Computed values

LDA run on GdMgTl2 intermetallic (Fm-3m) finished: volume = 24.0 Å³ per atom
r²SCAN run on EuPtBi intermetallic (P63/mmc) finished: volume = 26.5 Å³ per atom
r²SCAN+rVV10 run on CaBiO2I (I4mm) finished: volume = 21.0 Å³ per atom
r²SCAN+rVV10 run on Cr2CF2 (R3m) finished: volume = 10.6 Å³ per atom
r²SCAN run on LaMn2GeSi (I4mm) finished: volume = 19.1 Å³ per atom
GGA-PBE run on LuCu2 intermetallic (Imma) finished: volume = 17.1 Å³ per atom
r²SCAN+U run on thallium iron fluoride (TlFeF4) (C2/c) finished: volume = 15.1 Å³ per atom
r²SCAN+rVV10 run on Rb2AsS3 (C2/m) finished: volume = 33.4 Å³ per atom
r²SCAN run on K2HgSe4 (I-42d) finished: volume = 45.7 Å³ per atom
r²SCAN run on RhAl2 intermetallic (I4/mmm) finished: volume = 14.0 Å³ per atom
r²SCAN run on CsK2Bi intermetallic (Fm-3m) finished: volume = 42.4 Å³ per atom
r²SCAN run on zirconium molybdenum nickel boride (ZrMo2Ni2B4) (Immm) finished: volume = 10.3 Å³ per atom
r²SCAN+rVV10 run on lithium metavanadate (LiVO3) (Ama2) finished: volume = 12.8 Å³ per atom
r²SCAN+rVV10 run on Cu2IO6 (P2/m) finished: volume = 10.7 Å³ per atom
r²SCAN run on 1T-VS2 (P-3m1) finished: volume = 18.5 Å³ per atom
GGA-PBE run on Ta3CAs (Cmcm) finished: volume = 14.9 Å³ per atom
r²SCAN+U run on cesium cobalt oxide (Cs2Co2O5) (Pmma) finished: volume = 19.2 Å³ per atom
r²SCAN run on PdTl6Pb intermetallic (I4/m) finished: volume = 28.3 Å³ per atom
r²SCAN+rVV10 run on thallium chloroplatinate (Tl2PtCl6) (Fm-3m) finished: volume = 25.3 Å³ per atom; vs experiment: volume 25.79 Å³/atom (diffraction)
HSE run on LiMn2CuP2 (P-4m2) finished: volume = 16.0 Å³ per atom
r²SCAN+rVV10 run on lithium silver palladium iodide (LiAgPdI6) (P312) finished: volume = 33.0 Å³ per atom
r²SCAN+rVV10 run on CsAuClF2 (I4/mmm) finished: volume = 24.6 Å³ per atom
r²SCAN run on Mn3Co4 (R-3) finished: volume = 11.5 Å³ per atom
r²SCAN run on CaIrO3-type NaOsO3 finished: volume = 11.1 Å³ per atom